Calculated properties

rhombohedral La₃MnAs₃O [R3m, No. 160] was studied in r2SCAN, where its net magnetic moment equals 0.00 μB/atom.
Na3PSe4 [P-421c] was studied in an optimally tuned hybrid with spin-orbit coupling, where its computed band gap equals 2.86 eV.
orthorhombic CsCr₂F₆ [Imma, No. 74] was studied in r²SCAN+U, where its formation energy equals -3.00 eV/atom.
Within r2SCAN, triclinic W₃MoO₈ [P1, No. 1] (NM calculation) is found to have a shear modulus of 126 GPa and a Young's modulus of 327 GPa.
Within r2SCAN, KPt4BAs2 [P4/mmm] (no spin) is found to have a volume of 18.8 Å³/atom.
behierite (TaBO₄) was studied in PBE, where its density equals 7.81 g/cm³ and its cohesive energy equals 7.15 eV/atom. Experimentally, it has a density of 7.86 g/cm³ (behierite).
monoclinic MgNiO(SO₄) [C2/c, No. 15] was studied in r²SCAN+U, where its formation energy equals -1.87 eV/atom.
monoclinic Na₃FeF₅ [C2/c, No. 15] was studied in r²SCAN+U, where its computed least direct gap equals 2.82 eV.
K2GdReH6 [Fm-3m] was studied in r2SCAN, where its bulk modulus equals 60 GPa.
Within r2SCAN, tetragonal Zr₄FeNi [I422, No. 97] is found to have a formation energy of -0.13 eV/atom.
Within r2SCAN, rhombohedral Cr₃S₈ [R3̄, No. 148] is found to have a net magnetic moment of 0.73 μB/atom.
BaTi2SnO6 [I4mm] was studied in r2SCAN, where its shear modulus equals 39 GPa and its Young's modulus equals 98 GPa.
NaAgO2 [P21/c] was studied in r2SCAN, where its computed band gap equals 0.82 eV.
triclinic Li₄BO₂I₃ [P1, No. 1] was studied in PBE, where its density equals 2.81 g/cm³, its energy above competing phases equals 55 meV/atom and its cohesive energy equals 3.93 eV/atom.
α-Li₃N was studied in r2SCAN, where its volume equals 10.9 Å³/atom. Experimentally, Li3N (P6/mmm) has a volume of 11.36 Å³/atom (diffraction).
hexagonal ZrMn₆Sn₆ [P6/mmm, No. 191] was studied in r²SCAN+rVV10, where its volume equals 18.5 Å³/atom.
BaOs2O6 [Amm2] (element: Os) was studied in PBEsol+U+V (U and V by linear response), where its largest moment of an atom by PBEsol+U+V equals 1.14 μB.
Within r2SCAN, orthorhombic YRhGe [Pnma, No. 62] is found to have a density of 7.83 g/cm³, an energy above competing phases of -31 meV/atom, a cohesive energy of 5.53 eV/atom and a states at Fermi level of 0.40 per eV per atom.
rhombohedral Ti₃O [R3̄m, No. 166] was studied in r2SCAN, where its computed band gap equals 0.00 eV.
Within r²SCAN+U, orthorhombic AgCr₂O₇ [Cmcm, No. 63] is found to have a net magnetic moment of 0.00 μB/atom.
Within r2SCAN, cubic Na₄CoH₆ [Im3̄m, No. 229] is found to have a formation energy of -0.20 eV/atom.
Ba3Ti2Tc2O11 [C2/m] was studied in r²SCAN+U, where its net magnetic moment equals 0.00 μB/atom.
Within r²SCAN+rVV10, Cs2ScInBr6 [P-6m2] is found to have a volume of 38.2 Å³/atom.
orthorhombic Rb₂PtSe₂ [Cmc2₁, No. 36] was studied in r²SCAN+rVV10, where its volume equals 29.7 Å³/atom.
Within r2SCAN, orthorhombic CsGaO₂ [Cmce, No. 64] is found to have a density of 5.06 g/cm³, an energy above competing phases of -134 meV/atom and a cohesive energy of 4.30 eV/atom.
Fe2C [Pnnm] was studied in PBE, where its net magnetic moment equals 1.07 μB/atom. In the lab, Fe2C (ε) shows a saturation moment per atom of 1.15 μB.
trigonal TaNSe [P3m1, No. 156] was studied in r²SCAN+rVV10, where its net magnetic moment equals 0.00 μB/atom.
Within r2SCAN, orthorhombic Fe(OH)Cl [Cmc2₁, No. 36] is found to have a volume of 13.1 Å³/atom.
monoclinic NaTl₂LuF₆ [C2/m, No. 12] (gap: HSE06, wavelength: 589, thickness: 500) was studied in r²SCAN with independent particles and HSE06's gap, where its electronic permittivity by independent particles equals 2.93.
NaV2O5 [Pmmn] was studied in r²SCAN+U, where its formation energy equals -2.42 eV/atom.
Li2CdI4 [R3m] was studied in r²SCAN+rVV10, where its volume equals 33.4 Å³/atom.
Within G₀W₀@r²SCAN, before the exciton, orthorhombic LiGaO₂ [Pna2₁, No. 33] is found to have a computed band gap by G0W0, before the exciton of 6.13 eV.